DFT results

- monoclinic Ga$_2$Se$_3$: DFT-HSE06 lattice parameter a 6.745 angstrom, cell length b 11.87 angstrom, unit cell dimension c 6.706 angstrom [observed: a = 6.66 Å (diffraction structure determination, on the paper's own axes)]
- ordered AlP$_{0.5}$As$_{0.5}$ in R3, carbon-on-phosphorus substitution (site 1 of 2), 1 in 8: DFT-r2SCAN lattice parameter a 9.571 angstrom, unit cell dimension c 11.70 angstrom, ⟨d$_{NN}$⟩ (dopant site, 4-fold coordination) 2.011 angstrom, volumetric strain based on volume per atom -3.227 %
- stannite-type Cu$_2$ZnGeTe$_4$, tantalum-on-zinc substitution, 1 in 4: DFT-r2SCAN lattice parameter a 6.079 angstrom, unit cell dimension c 12.01 angstrom, ⟨d$_{NN}$⟩ (dopant site, 4-fold coordination) 2.633 angstrom, volumetric strain based on volume per atom 1.928 %
- Na$_2$AuSn$_3$ in P6$_3$/mmc: DFT-r2SCAN lattice parameter a 9.683 angstrom, unit cell dimension c 7.549 angstrom [observed: a = 9.585, c = 7.516 Å (single crystal, single-crystal X-ray diffraction)]
- Cs$_2$KRhF$_6$ in Fm$\bar{3}$m, barium-on-potassium substitution, 1 in 4: DFT-r2SCAN lattice parameter a 9.130 angstrom, ⟨d$_{NN}$⟩ (dopant site, 6-fold coordination) 2.494 angstrom, volumetric strain based on volume per atom 2.300 %
- Rh$_5$Pt$_3$ in P4/mmm: DFT-r2SCAN lattice parameter a 2.724 angstrom, unit cell dimension c 15.42 angstrom, D$_{calc}$ 15.96 g cm⁻³, mean nearest-neighbor separation 2.688 angstrom, shortest interatomic distance 2.652 angstrom
- Mg5In4Ga in P4/mmm: DFT-r2SCAN lattice parameter a 3.203 angstrom, unit cell dimension c 21.32 angstrom
- NpAsTe in P4/nmm, antimony-on-tellurium substitution, 12.5% Sb: DFT-PBEsol lattice parameter a 4.060 angstrom, unit cell dimension c 8.630 angstrom, ⟨d$_{NN}$⟩ (dopant site, 5-fold coordination) 3.082 angstrom, volumetric strain based on volume per atom -0.499 %
- Ta2MoAlN2 in P21/m: DFT-r2SCAN lattice parameter a 5.952 angstrom, cell length b 3.102 angstrom, unit cell dimension c 7.955 angstrom
- ordered Zr$_{0.5}$Ti$_{0.5}$B$_2$ in P6/mmm, niobium-on-titanium substitution, 25% Nb: DFT-r2SCAN lattice parameter a 3.106 angstrom, unit cell dimension c 6.808 angstrom, ⟨d$_{NN}$⟩ (dopant site, 12-fold coordination) 2.417 angstrom, volumetric strain based on volume per atom 0.923 %
- Ba$_3$Ni$_2$O$_6$ in I4/mmm, cadmium-on-nickel substitution, 1 in 8: DFT-r2SCAN lattice parameter a 3.964 angstrom, unit cell dimension c 21.50 angstrom, ⟨d$_{NN}$⟩ (dopant site, 5-fold coordination) 2.219 angstrom, volumetric strain based on volume per atom 2.904 %
- Re$_3$P$_4$ in P$\bar{1}$, iron-on-rhenium substitution (11-fold site), 1 in 15: DFT-r2SCAN lattice parameter a 3.022 angstrom, cell length b 6.023 angstrom, unit cell dimension c 6.249 angstrom, ⟨d$_{NN}$⟩ (dopant site, 11-fold coordination) 2.628 angstrom, volumetric strain based on volume per atom -1.115 %
- SrFeO$_6$I in P312, chlorine-on-iodine substitution, 1 in 6: DFT-r2SCAN (remark: not the ground state) lattice parameter a 5.159 angstrom, unit cell dimension c 5.334 angstrom, ⟨d$_{NN}$⟩ (dopant site, 6-fold coordination) 1.681 angstrom, volumetric strain based on volume per atom -1.946 %
- TaV$_5$W$_6$ in Immm: DFT-r2SCAN lattice parameter a 4.388 angstrom, cell length b 6.196 angstrom, unit cell dimension c 13.10 angstrom, D$_{calc}$ 14.35 g cm⁻³, mean nearest-neighbor separation 2.644 angstrom, shortest interatomic distance 2.622 angstrom
- cinnabar (HgS) in P3221: r²SCAN+D3(BJ) (remark: doubtful: two programs disagree under rev-vdW-DF2) lattice parameter a 4.185 angstrom [observed: a = 4.146, c = 9.497 Å (cinnabar)]
- TiAuIn$_2$ in P4/mmm: DFT-r2SCAN lattice parameter a 4.323 angstrom, unit cell dimension c 4.094 angstrom
- ordered Li$_2$S$_{0.5}$Se$_{0.5}$ in P4/mmm, chlorine-on-sulfur substitution, 1 in 4: DFT-r2SCAN lattice parameter a 4.141 angstrom, unit cell dimension c 5.851 angstrom, volumetric strain based on volume per atom 1.559 %
- Cu$_{15}$In$_4$ in P4/mmm, palladium-on-copper substitution (site 4 of 6), 3.33% Pd: DFT-r2SCAN lattice parameter a 3.798 angstrom, unit cell dimension c 18.25 angstrom, ⟨d$_{NN}$⟩ (dopant site, 11-fold coordination) 2.682 angstrom, volumetric strain based on volume per atom 0.497 %
- Ba$_5$CrN$_5$ in C2/m, sodium-on-barium substitution (site 2 of 4), 1 in 20: DFT-r2SCAN lattice parameter a 10.54 angstrom, cell length b 11.72 angstrom, unit cell dimension c 9.434 angstrom, ⟨d$_{NN}$⟩ (dopant site, 7-fold coordination) 2.992 angstrom, volumetric strain based on volume per atom -0.716 %
- LiRaAgAs$_2$ in I$\bar{4}$m2: DFT-r2SCAN lattice parameter a 4.683 angstrom, unit cell dimension c 10.82 angstrom
- Ti$_2$ZnN, film, in (10$\bar{1}$0) orientation,, about 13 Å thick: DFT-PBEsol lattice parameter a 2.986 angstrom, cell length b 13.22 angstrom, mean nearest-neighbor separation 2.185 angstrom, out-of-plane distance between the outermost atoms 11.35 angstrom
- BaZn$_2$GaP in I4mm: DFT-r2SCAN lattice parameter a 4.532 angstrom, unit cell dimension c 10.19 angstrom
- ordered V$_3$Sn$_{0.5}$Ge$_{0.5}$ in Pm$\bar{3}$, gallium-on-tin substitution, 1 in 4: DFT-r2SCAN lattice parameter a 4.816 angstrom, ⟨d$_{NN}$⟩ (dopant site, 12-fold coordination) 2.648 angstrom, volumetric strain based on volume per atom -1.380 %
- Ta$_2$W$_3$S$_{10}$ in Cm: r²SCAN+D3(BJ) lattice parameter a 12.29 angstrom, cell length b 3.239 angstrom, unit cell dimension c 14.44 angstrom, D$_{calc}$ 7.425 g cm⁻³, mean nearest-neighbor separation 2.414 angstrom, β angle of the conventional unit cell 106.1 °